DFT results

Formula  Symmetry  System  Theory  Remark  Result  measured
MoSeTe  Cm  sheet, 2 layers  r2SCAN  -  mean electron effective mass 0.55 electron masses  -
ZrSnS4  -  gallium dopant on a tin site in a sheet, 25% Ga  PBEsol  -  work function 6.68 eV  -
Mg3Cd  -  (111)-oriented slab, about 13 Å thick, with Sn for the outermost Cd  PBEsol  -  mean distance to the nearest neighbour 3.093 Å; height between the outermost atoms 10.23 Å; distance from a replaced site to the nearest atom of the rest of the film 3.085 Å  -
HfTiGe2Si2  F222  (110) surface, 8.7 Å film  PBEsol  -  density of states within about 0.2 eV of the Fermi level 0.545 states/eV per atom  -
4H-NbSe2  P-6m2  sheet, 2 layers  rev-vdW-DF2  -  work function 5.78 eV  NbSe2 (P63/mmc): work function = 5.9 eV
orthorhombic HfZrTi2O8  No. 35  neutral oxygen vacancy defect (site 4 of 4), 24-atom cell, from the pure elements  MACE-MPA-0 (machine-learned potential)  -  formation energy 4.90 eV  -
ScZr3Si4  Imm2  (100) surface, 3.8 Å film  LDA  -  work function 3.68 eV  -
rock salt hafnium(III) nitride  -  -  PW91  -  density of states within about 0.4 eV of the Fermi level 0.294 states/eV per atom  -
trigonal GeSi2C2Sn  No. 156  (11-20) facet, 7.0 Å film  PBE  doubtful: it includes the strain energy of another functional's geometry  surface energy 0.88 J/m²  -
Cu2InAlO4  C2/m  (010) surface, 6.1 Å film  vdW-DF-C09  -  ionization potential 4.96 eV  -
monoclinic Al3InN4  No. 8  (0 1 0) facet, 8.0 Å film  MACE-MPA-0 (machine-learned potential)  -  surface energy 1.67 J/m²  -
rhombohedral AlBAsSb  No. 160  (11-20) facet, 7.8 Å film  PBE  -  surface energy 0.71 J/m²  -
tetragonal GaAlN2  No. 123  (1 1 0) facet, 6.2 Å film  rSCAN  -  calculated smallest direct gap 1.851 eV  -
3R-moly disulfide  -  atomically thin sheet, 3 layers  LDA  doubtful  electron affinity 4.58 eV  MoS2 (P63/mmc): electron affinity = 4 eV
zinc-blende HfC  F-43m  (110) surface, 10.7 Å film  revTPSS  doubtful: it includes the strain energy of another functional's geometry  surface energy 2.08 J/m²  HfC (phase not stated): mean surface energy = 2.13 J/m² (1723 K, multiphase equilibrium)
hexagonal KSrCO3F  No. 187  (11-20) facet, 13.1 Å film  r2SCAN+D3(BJ)-ATM  -  surface energy 0.58 J/m²  -
monoclinic MoTaV2O8  No. 8  -  SevenNet-0 (machine-learned potential)  -  bulk modulus 128 GPa  -
trigonal Mg3ZnCd2Te6  No. 157  -  PBEsol  -  formation energy -0.60 eV per atom  -
zinc blende carborundum  -  -  LDA  -  calculated band gap 1.30 eV  band gap = 2.2 eV (3C, bulk)
Ta2N  P-3m1  (10-10) surface, 10.8 Å film  PBE  -  work function 4.02 eV  -
orthorhombic titanium monoboride (TiB)  No. 62  (0 0 1) facet, 4.5 Å film  PBE  -  work function 3.84 eV  -
GeSn3  P2/m  Ga substituting for Sn (next to 1 Ge and 3 Sn), 8.33% Ga  LDA  -  density of states within about 0.4 eV of the Fermi level 0.188 states/eV per atom  -
Ti2SiGe3  C2  (100) surface, 6.5 Å film  LDA  -  density of states within about 0.2 eV of the Fermi level 0.637 states/eV per atom  -
4H-SnS2  P63mc  -  PBE+D3(BJ)  -  volume 22.6 Å³ per atom  -